Si2CGe (I-42d) by GGA-PBEsol → volume 14.8 A^3/atom
Ti3GeO8 (Immm) by GGA-PBE → volume 10.5 A^3/atom
AgNO2 (Imm2), nanosheet, N = 3 layers by r²SCAN+D4 → calculated smallest valence-to-conduction band gap at the same k-point 1.626 eV
GaBAsSb (R3m) by PET-MAD-S 1.6 (machine-learned potential) → volume 20.3 A^3/atom
ordered Hg0.5Zn0.5O (11-20) surface (P3m1), thickness t = 3.4 Å by GGA-PBE → calculated smallest valence-to-conduction band gap at the same k-point 2.139 eV
SiGeN2O (P2_1) by r²SCAN → cell length a 5.359 Å, b 4.982 Å, unit-cell edge length c 5.378 Å, β (conventional cell) 116.7 °
alpha-quartz SiO2 (P3_221), neutral lithium interstitial defect, 27-atom supercell, O-rich conditions by GGA-PBEsol → E_form 1.34 eV
TaVO4 (0 1 0) surface (Cmmm), thickness t = 10.1 Å by GGA-PBE → work function Φ 4.86 eV
GaP by SevenNet-l3i5 (machine-learned potential) → highest zone-center phonon frequency of the computed cell 325.9 cm⁻¹
HfS2 (P6_3mc), neutral vacant sulfur site (site 1 of 2), 24-atom supercell by HSE (remark: doubtful: the step to a band edge, which was taken from another method's bands, may not hold here) → calculated largest energy gap near the Fermi level 1.589 eV, calculated energy of the lowest unoccupied state relative to the highest occupied state 0.130 eV [measured: undoped HfS2 (P-3m1): band gap = 1.7 eV]
YSc3Al2N6 (P3m1) by PET-OMat-S (machine-learned potential) → second-order elastic constant C44 119.8 GPa, ν (Hill average) 0.244
WTiO4 (I-4m2) by DFT-LDA → second-order elastic constant C33 270.5 GPa, second-order elastic constant C44 60.98 GPa, ν (Hill average) 0.264, aggregate compressional wave velocity VP 6.868 km s⁻¹, transverse sound velocity vt of the polycrystalline aggregate 3.890 km s⁻¹, ΘD (elastic) 586.5 K
InGaSSe (P-3m1), neutral indium antisite on the gallium site, 32-atom supercell by PBE+D3(BJ) → average displacement of first-nearest-neighbor atoms away from the defect site 0.137 Å, maximum host-atom displacement 0.190 Å
beta-Si3N4 (0001) surface (P6_3/m), thickness t = 5.8 Å by HSE06@PBE → calculated band-gap energy 3.74 eV [measured: bulk Si3N4 (amorphous): band gap = 5.0 eV (approximate value)]
CuPt-ordered InP0.5As0.5 (R3m), germanium at the indium position (next to 3 As and 1 P), substitution level 1/14 by r²SCAN → cell length a 4.241 Å, unit-cell edge length c 20.77 Å, ⟨dNN⟩ (dopant site, 4-fold coordination) 2.488 Å, relative change in volume per atom -0.436 %
SiC (R3m), (11-20) surface, 6.2 Å film by Tersoff (force field) → surface energy σ 2.32 J/m² [measured: SiC (hexagonal, P63mc): mean surface energy = 3 J/m²]